Simulation summary

Crystal  Space group  Case  Theory  Remark  Result  measured
trigonal InCuAu₂  #156  at the lattice parameters of Au₂AgIn  LDA  -  mean Fermi velocity 9.730 10⁵ m/s  -
VN  P-6m2  on the lattice of TaN  GGA-PBE  -  mean Fermi velocity 2.001 10⁵ m/s; shear modulus (Hill average) 117.2 GPa; Young's modulus (Hill average) 246.6 GPa; elastic constant C11 254.4 GPa; elastic constant C12 50.39 GPa; elastic constant C13 -46.72 GPa  unstrained VN (Fm-3m): shear modulus 159 GPa (isotropic average); unstrained VN (cubic, Fm-3m): Young's modulus 380 GPa (298 K)
B2 CuPd  #221  under 10 GPa pressure  GGA-PBE  -  mean Fermi velocity 3.848 10⁵ m/s; Drude plasma energy (mean over directions) 5.950 eV; resistivity times mean free path, ρλ (mean over directions) 8.864 10⁻¹⁶ Ω m²  -
hexagonal Ga₂Y  #191  -2.25% biaxial strain parallel to (112̄0)  r²SCAN  -  mean Fermi velocity 6.720 10⁵ m/s; Drude plasma energy (mean over directions) 5.031 eV; resistivity times mean free path, ρλ (mean over directions) 14.38 10⁻¹⁶ Ω m²  -
hexagonal Ag₂TaTi  #187  at the lattice parameters of TiTaCu₂  GGA-PBEsol  doubtful  mean Fermi velocity 2.950 10⁵ m/s  -
hexagonal TiS  #187  -  r²SCAN  -  mean Fermi velocity 2.493 10⁵ m/s  -
hcp Re  P63/mmc  -  GGA-PBE  -  mean Fermi velocity 5.396 10⁵ m/s  -
B2 AlIr  -  (001)-plane biaxial strain: -1.5%, cell clamped out of plane  r²SCAN  doubtful  mean Fermi velocity 3.979 10⁵ m/s  -
orthorhombic Cu₃Al  #47  at the lattice parameters of NiCu₃  RPBE  doubtful  mean Fermi velocity 9.838 10⁵ m/s  -
cubic SnAl₂  #225  -  r²SCAN+D3(BJ)-ATM  -  mean Fermi velocity 8.175 10⁵ m/s  -
orthorhombic CaGe  #63  -  BLYP  doubtful  mean Fermi velocity 3.930 10⁵ m/s  -
D022 Ga₃Ta  -  +1.2% biaxial strain parallel to (001)  PBEsol+SOC  doubtful  mean Fermi velocity 3.390 10⁵ m/s  -
cubic ReO₃  -  -2.25% strain applied along the [110] axis  RPBE  -  mean Fermi velocity 8.204 10⁵ m/s; Drude plasma energy (mean over directions) 5.574 eV; resistivity times mean free path, ρλ (mean over directions) 13.28 10⁻¹⁶ Ω m²; energy relative to the unstrained cell 5.002 meV/atom; uniaxial stress, positive in tension -4.938 GPa  unstrained ReO3 (Pm-3m): plasma energy 5.5 eV
alpha-Ta₂C  -  +2% strain applied along the [0001] axis  GGA-PBE  doubtful  mean Fermi velocity 3.937 10⁵ m/s  -
TiMoCu2  P-6m2  on the lattice of TiTaCu2  GGA-PBE  doubtful  mean Fermi velocity 2.428 10⁵ m/s  -
In2Cu  P-3m1  -  LDA  doubtful  mean Fermi velocity 10.57 10⁵ m/s  -